DFT results

With HSE06, we obtain for hexagonal Nb2IrAl3 (P6_3/mmc) (remark: doubtful: it includes the strain energy of another functional's geometry) a formation energy of -0.74 eV/atom.

With HSE06, we obtain for trigonal K3ZrNb2O9 (P-3m1) a density of states within about 0.4 eV of the Fermi level of 0.336 states/eV per atom.

With MACE-MPA-0+D3(BJ) (machine-learned potential), we obtain for monoclinic magnesium metagermanate (P2_1/m) a volume of 12.3 Å³/atom. As measured, MgGeO3 (C2/c) has a volume of 10.88 Å³/atom (293 K, diffraction).

Calculations on monoclinic In4Al2AsSb5 (C2) with HSE06 yield a calculated band gap of 0.82 eV.